{"compound": "CoAuGe2", "space_group": "Pmn21", "system": "-1.5% uniaxial strain along [100]", "method": "PBE", "largest Au–ligand distance in the first coordination shell [Å]": 3.133, "strain averaged over the two transverse directions [%]": 0.614}
{"compound": "Cs4BiTaBr12", "space_group": "P-3m1", "method": "PBE", "orientationally averaged effective hole mass (harmonic average) [m0]": 2.439}
{"compound": "orthorhombic La2Ti2O7", "space_group": "Cmc21", "system": "under biaxial strain of -2.25% in the (001) plane, other dimensions fixed", "method": "r²SCAN", "calculated smallest valence-to-conduction band gap at the same k-point [eV]": 3.550, "measured": "unstrained La2Ti2O7 (monoclinic perovskite, P21): band gap 3.8 eV"}
{"compound": "InGa4AlN6", "space_group": "P3m1", "method": "PBEsol", "orientationally averaged effective hole mass (harmonic average) [m0]": 0.581}
{"compound": "Hg2PBr", "system": "sheet", "method": "LAK", "remark": "without LO-TO splitting", "highest optical phonon frequency at Γ [cm⁻¹]": 287}
{"compound": "Te", "space_group": "Pm-3m", "method": "r2SCAN+rVV10", "calculated energy gap [eV]": 0.00, "measured": "Te (P3121): band gap 0.33 eV (0 K, direct)"}
{"compound": "NiAs-type PtSn", "method": "PBE", "mean atomic volume [A^3/atom]": 20.9, "measured": "volume 19.78 Å³/atom (diffraction)"}
{"compound": "wurtzite GaN", "space_group": "P63mc", "system": "on the lattice of AlN", "method": "PBE", "incompressibility [GPa]": 260, "measured": "unstrained GaN (hexagonal, P63mc): bulk modulus 188 GPa"}
{"compound": "2H-WSe2", "system": "-3% isotropic strain within the (0001) plane", "method": "GW (G0W0@PBE)", "calculated energy gap [eV]": 1.20, "measured": "unstrained WSe2 (2H, P63/mmc): band gap 1.3 eV (time-resolved ARPES)"}
{"compound": "RuCuGa4", "space_group": "Pmmm", "method": "LDA", "cell length a [Å]": 3.140, "cell parameter along the b axis [Å]": 4.341, "c lattice constant [Å]": 6.566, "mass density [g/cm³]": 8.229, "mean nearest-neighbor separation [Å]": 2.522, "shortest Cu–neighbor distance in the first coordination shell [Å]": 2.522}
{"compound": "Ga3AlN4", "space_group": "P-43m", "system": "under biaxial strain of +3% in the (110) plane, other dimensions fixed", "method": "HSE06@PBE", "calculated energy gap [eV]": 3.21, "measured": "Al0.25Ga0.75N (alloy): optical gap 4.2 eV (film, nanostructure, 10 K, approximate absorption edge, waveguide layer in GaN quantum dot heterostructure, photoluminescence excitation)"}
{"compound": "CoPd2NiGe4", "space_group": "Pm", "system": "-0.5% isotropic strain within the (001) plane", "method": "PBEsol", "density of states N(E) averaged over approximately EF ± 0.2 eV [states/eV per atom]": 0.309, "ΔE vs. the undeformed cell [meV per atom]": 0.520, "mean in-plane stress (negative in compression) [GPa]": -1.135}
{"compound": "ZnSnCSe", "space_group": "I212121", "method": "PBE", "largest C–ligand distance in the first coordination shell [Å]": 2.183}
{"compound": "GeSiO4", "space_group": "P21", "method": "PBE", "cell length a [Å]": 5.064, "cell parameter along the b axis [Å]": 5.100, "c lattice constant [Å]": 7.135, "mass density [g/cm³]": 2.969, "conventional unit cell angle β [degrees]": 90.28}
{"compound": "Li2TiTeO6", "space_group": "R3", "method": "MACE-MPA-0+D3(BJ) (machine-learned potential)", "mean atomic volume [A^3/atom]": 10.0}
{"compound": "wurtzite BN", "system": "+1.5% isotropic strain within the (10-10) plane", "method": "LDA", "ΔE vs. the undeformed cell [meV per atom]": 8.348, "mean in-plane stress (negative in compression) [GPa]": 15.02}